r²SCAN+D3(BJ) predicts that a tantalum dopant on a niobium site (Ta_{Nb}) in Hf1 Nb1 Te4 in No. 164 (substitution level 1/4) has a lattice constant a of 3.827 Å, a lattice constant c of 13.59 Å, a mean distance from the doped site to its 6 nearest neighbours of 2.810 Å and a change in volume per atom of 0.132 %.
r2SCAN gives TiRhAs in P31m a lattice constant a of 6.469 Å and a lattice constant c of 3.728 Å.
r2SCAN predicts that an antimony dopant on a palladium site (Sb_{Pd}) (site 2 of 2) in TiAl3-type Pd3In (4.17% Sb-doped) has a lattice constant a of 4.057 Å, a lattice constant c of 7.900 Å, a mean distance from the doped site to its 12 nearest neighbours of 2.875 Å and a change in volume per atom of 1.660 %.
r2SCAN predicts that As1 F1 Sr1 in No. 63 has a lattice constant a of 4.249 Å, a lattice constant b of 13.93 Å, a lattice constant c of 4.197 Å, a density of 4.853 g/cm³, a mean distance to the nearest neighbour of 2.474 Å and a mean distance from As to its 2 nearest neighbours of 2.462 Å.
r2SCAN predicts that Cu1 Pt6 W1 in No. 123 has a lattice constant a of 3.934 Å and a lattice constant c of 7.671 Å.
Experimentally, V3Co (Pm-3n) has a = 4.675 Å (cubic). r2SCAN gives A15 V3Co a lattice constant a of 4.620 Å, a density of 7.131 g/cm³, a mean distance to the nearest neighbour of 2.378 Å and a mean distance from Co to its 12 nearest neighbours of 2.583 Å.
r2SCAN gives a phosphorus dopant on a silicon site (P_{Si}) (site 4 of 4) in C5 Si4 W1 in No. 160 (substitution level 1/16) a lattice constant a of 3.073 Å, a lattice constant c of 39.61 Å, a mean distance from the doped site to its 4 nearest neighbours of 1.828 Å and a change in volume per atom of -0.688 %.
r2SCAN gives Sc1 Se2 Y1 in No. 123 a lattice constant a of 3.983 Å and a lattice constant c of 5.632 Å.
r2SCAN predicts that Y2IrGe in P21/m has a lattice constant a of 5.806 Å, a lattice constant b of 4.103 Å, a lattice constant c of 8.062 Å, a density of 8.197 g/cm³, a mean distance to the nearest neighbour of 2.762 Å and a β of the conventional cell of 111.0 °.
r2SCAN predicts that a hafnium dopant on a zirconium site (Hf_{Zr}) in Mo4 Y1 Zr1 in No. 216 (substitution level 1/4) has a lattice constant a of 7.685 Å, a mean distance from the doped site to its 16 nearest neighbours of 3.216 Å and a change in volume per atom of -0.219 %.
r2SCAN gives F substituting for O in Cs2RbOCl in Cmcm (1 in 6) a lattice constant a of 4.341 Å, a lattice constant b of 14.83 Å, a lattice constant c of 10.77 Å, a mean distance from the doped site to its 6 nearest neighbours of 3.017 Å and a change in volume per atom of 2.551 %.
r2SCAN predicts that Mg1 O7 Si2 Zr1 in No. 5 has a lattice constant a of 6.506 Å, a lattice constant b of 8.451 Å and a lattice constant c of 4.715 Å.
r2SCAN gives Co substituting for W in WP2 in Cmc21 (1 in 12) a lattice constant a of 3.173 Å, a lattice constant b of 11.18 Å, a lattice constant c of 4.974 Å, a mean distance from the doped site to its 7 nearest neighbours of 2.474 Å and a change in volume per atom of -0.589 %.
r2SCAN predicts that a tantalum dopant on a nickel site (Ta_{Ni}) (14-fold site) in Ni4 Ti3 in No. 148 (substitution level 1/16) has a lattice constant a of 11.19 Å, a lattice constant c of 5.077 Å, a mean distance from the doped site to its 14 nearest neighbours of 2.784 Å and a change in volume per atom of 2.029 %.
r2SCAN predicts that AgCu in R-3m has a lattice constant a of 2.773 Å and a lattice constant c of 13.15 Å.
PBEsol gives Co4 Rh1 in No. 139 a lattice constant a of 2.540 Å, a lattice constant c of 17.31 Å, a density of 10.07 g/cm³, a mean distance to the nearest neighbour of 2.453 Å and a shortest distance between two atoms of 2.431 Å.
r²SCAN+D3(BJ) gives a phosphorus dopant on a tellurium site (P_{Te}) (site 1 of 3) in Al4 Ga4 Se5 Te3 in No. 156 (substitution level 1/9) a lattice constant a of 3.865 Å, a lattice constant c of 32.70 Å, a mean distance from the doped site to its 3 nearest neighbours of 2.303 Å and a change in volume per atom of -1.832 %.
r2SCAN gives an antimony dopant on a tin site (Sb_{Sn}) in La2 Pt3 Sn1 in No. 194 (substitution level 1/6) a lattice constant a of 4.540 Å, a lattice constant c of 16.32 Å, a mean distance from the doped site to its 3 nearest neighbours of 2.630 Å and a change in volume per atom of -0.057 %.
r2SCAN predicts that a lead dopant on an indium site (Pb_{In}) in Au2 Hf2 In1 in No. 136 (substitution level 1/8) has a lattice constant a of 7.570 Å, a lattice constant c of 6.971 Å, a mean distance from the doped site to its 14 nearest neighbours of 3.286 Å and a change in volume per atom of 0.470 %.
r2SCAN gives a zinc dopant on a lithium site (Zn_{Li}) in Ba1 H1 Li1 O1 in No. 129 (substitution level 1/8) a lattice constant a of 3.918 Å, a lattice constant c of 7.713 Å, a mean distance from the doped site to its 5 nearest neighbours of 2.020 Å and a change in volume per atom of 1.369 %.
PBEsol gives In1 Sn1 in No. 187 a lattice constant a of 3.238 Å, a lattice constant c of 5.717 Å, a density of 7.469 g/cm³, a mean distance to the nearest neighbour of 3.238 Å and a shortest distance between two atoms of 3.238 Å.
Experimentally, B1 Li1 O3 Sr1 (P21/c) has a = 6.476, b = 6.684 Å (diffraction, on the paper's own axes). HSE06 gives B1 Li1 O3 Sr1 in No. 14 a lattice constant a of 6.591 Å, a lattice constant b of 6.640 Å, a lattice constant c of 7.790 Å and a β of the conventional cell of 123.7 °.
In experiments on Se (α, blue, hexagonal, P3121), the density is 4.79 g/cm³ (293 K). rev-vdW-DF2 predicts that Se in No. 20 has a lattice constant a of 5.388 Å, a lattice constant b of 8.920 Å, a lattice constant c of 4.704 Å, a density of 4.640 g/cm³, a mean distance to the nearest neighbour of 2.307 Å and a mean distance from Se to its 2 nearest neighbours of 2.412 Å.
r2SCAN gives a tin dopant on a niobium site (Sn_{Nb}) in Na2 Nb1 O4 Tl1 in No. 121 (substitution level 1/4) a lattice constant a of 5.812 Å, a lattice constant c of 7.732 Å, a mean distance from the doped site to its 4 nearest neighbours of 1.977 Å and a change in volume per atom of -0.615 %.
r2SCAN gives an arsenic dopant on an indium site (As_{In}) in CuAu-type CuInS2 (substitution level 1/8) a lattice constant a of 3.926 Å, a lattice constant c of 5.505 Å, a mean distance from the doped site to its 4 nearest neighbours of 2.508 Å and a change in volume per atom of -0.035 %.
r2SCAN predicts that a zinc dopant on a gallium site (Zn_{Ga}) (next to 1 As and 3 Sb) in As3 Ga2 In4 Sb3 in No. 1 (substitution level 1/6) has a lattice constant a of 4.340 Å, a lattice constant b of 8.754 Å, a lattice constant c of 9.795 Å, a mean distance from the doped site to its 4 nearest neighbours of 2.594 Å and a change in volume per atom of -0.739 %.
r2SCAN gives Ba2 Hf2 O7 Sr1 in No. 139 a lattice constant a of 4.145 Å and a lattice constant c of 21.69 Å.
r2SCAN gives a substitutional lanthanum atom (La_{In}) in In in No. 229 (substitution level 1/32) a lattice constant a of 3.761 Å, a mean distance from the doped site to its 8 nearest neighbours of 3.418 Å and a change in volume per atom of -0.414 %.
r2SCAN gives a beryllium dopant on a tin site (Be_{Sn}) (site 1 of 2) in Fe1 Sn2 in No. 69 (substitution level 1/24) a lattice constant a of 5.283 Å, a lattice constant b of 9.287 Å, a lattice constant c of 9.287 Å, a mean distance from the doped site to its 15 nearest neighbours of 3.187 Å and a change in volume per atom of -1.296 %.
PBEsol predicts that a zinc dopant on an aluminum site (Zn_{Al}) in Al1 Fe1 Si1 in No. 107 (substitution level 1/9) has a lattice constant a of 3.027 Å, a lattice constant c of 7.805 Å, a mean distance from the doped site to its 10 nearest neighbours of 2.549 Å and a change in volume per atom of -0.532 %.
PBEsol gives Al7 Cr1 in No. 225 a lattice constant a of 7.896 Å.
r2SCAN predicts that a silver dopant on a palladium site (Ag_{Pd}) in Pd1 V5 in No. 12 (substitution level 1/4) has a lattice constant a of 4.395 Å, a lattice constant b of 12.27 Å, a lattice constant c of 3.011 Å, a mean distance from the doped site to its 14 nearest neighbours of 2.816 Å and a change in volume per atom of 0.768 %.